HISS+SOC run on Hf3CO2 (Immm), +1% biaxial strain in the (001) plane finished: volume = 12.1 A^3/atom
HSE12s run on Ta2NbIr (Fm-3m) finished: volume = 16.5 A^3/atom
PBEsol+D3(BJ) run on K2Li4BiAs (Pmm2) finished: enthalpy of formation = -0.55 eV per atom
PBEsol run on InRbS₂ (I4̄m2, no. 119) finished: hole conductivity effective mass (directional harmonic mean) = 1.190 m_e, Voigt–Reuss–Hill shear modulus = 17.38 GPa, modulus of elasticity (Hill average) = 44.63 GPa, elastic modulus C11 = 80.58 GPa, elastic modulus C12 = 7.04 GPa
SCAN+rVV10 run on Ru₃Ti₅ (P4/mmm, no. 123) finished: enthalpy of formation = -0.71 eV per atom
MS1 run on KBa2SbO (P4/mmm) finished: calculated band-gap energy = 0.64 eV
r²SCAN run on K₃F₂Br (Immm, no. 71), uniaxial [100] strain of +4.5% (remark: without LO-TO splitting) finished: maximum zone-center phonon frequency (no LO-TO splitting) = 235 cm⁻¹
r²SCAN0 run on gamma′-GaSe (R3̄m, no. 166), at 1 GPa finished: calculated band-gap energy = 2.55 eV; vs measured: GaSe (phase not stated) at ambient pressure: band gap = 2.0 eV (approximate value)
r²SCAN run on SrPd2As2 (Fmmm) finished: calculated band-gap energy = 0.00 eV; vs measured: SrPd2As2 (I4/mmm): band gap = 0 eV (a metal, no gap)
r²SCAN run on Zn₅MgS₂Se₄ (Cm, no. 8) finished: d_min(Se–first shell) = 2.438 angstrom, longest Se–neighbour distance in the first coordination sphere = 2.560 angstrom
r²SCAN+rVV10 run on Sc₂C (R3̄m, no. 166) finished: electronic density of states near the Fermi level (within about 0.4 eV) = 0.614 states/eV per atom
HSE12s run on NbHfCo₄Si₄ (Cmmm, no. 65) finished: electronic density of states near the Fermi level (within about 0.2 eV) = 0.298 states/eV per atom
PET-MAD-S 1.6 (machine-learned potential) run on Cd₃MgTe₃S (Cm, no. 8) finished: Voigt–Reuss–Hill shear modulus = 14.48 GPa, modulus of elasticity (Hill average) = 38.95 GPa, highest phonon frequency at q = 0 for the cell used in the calculation = 316.5 cm⁻¹, enthalpy of mixing ΔH_mix from the I4̄2m end members MgCd₃Te₄ and MgCd₃S₄ = 19.46 meV per atom, Hill-averaged Poisson ratio = 0.345, v_L (polycrystal) = 3.482 km s⁻¹
r²SCAN run on Pb₄S₃Se (R3m, no. 160) finished: calculated density = 7.009 g/cm3, mean nearest-neighbour distance = 2.736 angstrom, a = 5.078 angstrom, cell parameter along the c axis = 31.95 angstrom, average distance from the Pb site to its 4 nearest neighbors = 2.884 angstrom
r²SCAN+rVV10 run on orthorhombic tridymite (SiO₂) (C222₁, no. 20), +0.5% equibiaxial strain in (001) finished: calculated band-gap energy = 6.25 eV; vs measured: unstrained SiO2 (amorphous, fused silica): band gap = 9.0 eV (298 K)
PBEsol run on GaAlSrPo₄ (I222, no. 23) finished: highest phonon frequency at q = 0 for the cell used in the calculation = 278.6 cm⁻¹, enthalpy of mixing ΔH_mix from the I422 end members SrAl₂Po₄ and SrGa₂Po₄ = 2.022 meV per atom
TASK run on Sc3GaN4 (Pmmn) finished: calculated band-gap energy = 1.30 eV
PBEsol run on Tl2H2I3Br (Fmm2), +1% biaxial strain in the (001) plane, other dimensions held finished: elastic strain energy = 0.667 meV per atom, average in-plane stress (tensile positive) = 0.339 GPa
DD-RSH-CAM run on AuAg₃Se₂ (R32, no. 155) finished: calculated band-gap energy = 1.71 eV; vs measured: AuAg3Se2 (I4132): band gap = 0.9 eV (powder, diffuse reflectance)
EAM (force field) run on Co₂W₅Mo (P4̄m2, no. 115) finished: polycrystalline shear wave velocity = 2.745 km s⁻¹, elastic-constant Debye temperature T_D = 366.1 K
PBEsol run on Pb4SSeTe2 (P3m1) (remark: without LO-TO splitting) finished: maximum zone-center phonon frequency (no LO-TO splitting) = 182 cm⁻¹
WC run on NbCa₃O₄ (P2/c, no. 13) (remark: doubtful: it includes the strain energy of another functional's geometry) finished: enthalpy of formation = -2.77 eV per atom
PBEsol run on Ag₃Mg (I4/mmm, no. 139) finished: phonon-limited basal-plane resistivity at 300 K = 2.896 micro-ohm cm, c-axis electron-phonon resistivity at 300 K = 2.678 micro-ohm cm, electron-phonon coupling constant λ = 0.176, mean free path l_e of conduction electrons at 300 K = 31.68 nm
HSE06 run on Zn₂Cd₃Se₂Te₃ (R3m, no. 160), -0.75% equibiaxial strain in (0001) finished: lowest zone-center optical phonon frequency (negative if imaginary) = 24.96 cm⁻¹
SevenNet-l3i5 (machine-learned potential) run on In₂Ag₃Au (Pm, no. 6) finished: volume = 20.0 A^3/atom
r²SCAN run on ZrZn (P3̄m1, no. 164) finished: calculated density = 6.597 g/cm3, mean nearest-neighbour distance = 2.795 angstrom, a = 3.172 angstrom, cell parameter along the c axis = 9.046 angstrom, average distance from the Zn site to its 12 nearest neighbors = 2.984 angstrom
WC run on delafossite InCuO₂ (R3̄m, no. 166), +1.2% shear, axes [0001] and [11̄00] finished: lowest zone-center optical phonon frequency (negative if imaginary) = 117.3 cm⁻¹
HISS+SOC run on Al₅P₂AsSb₂ (R3m, no. 160), -3% equibiaxial strain in (0001) finished: volume = 23.0 A^3/atom
PBE0 run on Mg₄Si₃GeN₈ (P1, no. 1), uniaxial [010] strain of -1.2% finished: calculated band-gap energy = 5.95 eV
PET-MAD-S 1.6 (machine-learned potential) run on RbNaTeI6 (P312) (remark: doubtful: it relaxed to a cell whose proportions differ from the given one's by over 8%) finished: lowest zone-center optical phonon frequency (negative if imaginary) = 14.90 cm⁻¹
AM05 run on MgB₂C₂ (Pnnm, no. 58) finished: calculated band-gap energy = 1.20 eV
r²SCAN run on HfLi₂Na₂O₄ (C2/m, no. 12) finished: lowest zone-center optical phonon frequency (negative if imaginary) = 139.8 cm⁻¹, average high-frequency dielectric constant = 3.011, mean long-wavelength refractive index = 1.735